Computed values

Formula & Symmetry & Case & Method & Remark & Magnetic moment [Bohr magnetons per atom] & experiment \\
\hline
Li$_3$NpS$_4$ & Fmmm & - & HSE06 & - & 0.25 & - \\
KU2Te6 & Immm & - & LDA & - & 0.41 & - \\
CoCsCuS$_2$ & I$\bar{4}$m2 & +1.5% uniaxial deformation along [001] & optB86b-vdW & - & 0.52 & - \\
Ga$_4$Mn & Im$\bar{3}$m & - & LDA & not the ground state & 0.04 & - \\
CoPt4 & I4/mmm & - & vdW-DF-cx & - & 0.52 & - \\
FeTa$_5$ & Cmmm & alternating spin-up and spin-down (110) planes & PBEsol & - & 0.00 & - \\
CaCoPtSi$_2$ & I$\bar{4}$m2 & - & WC & - & 0.12 & - \\
NiTiO3 & R32 & -4.5% biaxial strain in the (0001) plane, other dimensions held & HSE06 & not the ground state & 0.40 & unstrained NiTiO3 (R-3): saturation moment per atom 0.446 μB (in a saturating field, 1.5 K, pulsed-field magnetisation) \\
Co$_3$Mn$_3$Ni$_2$ & Immm & (100) in-plane biaxial strain of +3%, no out-of-plane cell relaxation & HSE06 & - & 2.16 & - \\
AlFe$_7$N$_2$ & P4/mmm & at the lattice parameters of Fe$_7$InN$_2$ & HSE06 & - & 1.76 & - \\
Rh2MnIn & P4/mmm & spins up-up-down & optPBE-vdW & - & 0.39 & - \\
MgRhCo2C & P4/mmm & +2.25% biaxial strain in the (001) plane, other dimensions held & LDA & doubtful: the smearing may have much effect on the result & 0.15 & - \\
Rb2MnFeC6N6 & Fm-3m & -1% uniaxial strain along [111] & r2SCAN-L & - & 0.06 & - \\
Al$_2$Fe$_3$ & Fdd2 & - & PBEsol & - & 1.19 & - \\
CrPd$_9$Sc$_2$ & P4/mmm & - & r²SCAN & - & 0.26 & - \\
CrGeMn$_2$S$_6$ & R3 & +3% uniaxial deformation along [0001] & SOGGA11 & - & 0.60 & - \\
B$_2$CuO$_6$Si & R$\bar{3}$ & - & GAM & - & 0.10 & - \\
AgI$_4$Mn & C2 & - & PBEsol & not the ground state & 0.00 & - \\
AlCCoFe$_2$ & P4/mmm & pressurized to 1.5 GPa & HSE06 & - & 1.18 & - \\
ZrTiMoCo & P4mm & - & PBEsol+SOC & - & 0.09 & - \\
FeGaIr$_2$PdTi$_2$Zn & I2$_1$2$_1$2$_1$ & -2.4% uniaxial deformation along [100] & PBEsol & - & 0.04 & - \\
DyCuNiGe2 & I-4m2 & -3% uniaxial strain along [100] & PBEsol & - & 0.95 & - \\
Cr$_2$Te & Cmcm & - & r²SCAN & doubtful & 0.06 & - \\
PdErO$_2$ & R$\bar{3}$m, rhombohedral & - & PBEsol & - & 0.80 & - \\